First-principles data

## beta-trisilicon tetranitride, biaxially strained by +1% in the (0001) plane
GFN1-xTB (tight binding) results
calculated lowest direct band-gap energy E_dir: 4.963 eV
observed: unstrained Si3N4 (cubic spinel, Fd-3m): band gap 4.8 eV (powder, soft X-ray absorption and emission spectroscopy)

## diamond (carbon), biaxially strained by +2% in the (001) plane
LDA results
mean atomic volume: 5.8 Å³ per atom
observed: unstrained C (Fd-3m): volume 5.67 Å³/atom (diffraction)

## thortveitite-type indium digermanate
HSE06@PBE results
calculated lowest direct band-gap energy E_dir: 3.405 eV
observed: band gap 4.43 eV

## LaYTa2O8 [#5], biaxially strained by -0.75% in the (001) plane
r2SCAN results
strain energy Es: 0.926 meV atom⁻¹
mean biaxial stress (tension positive): -1.584 GPa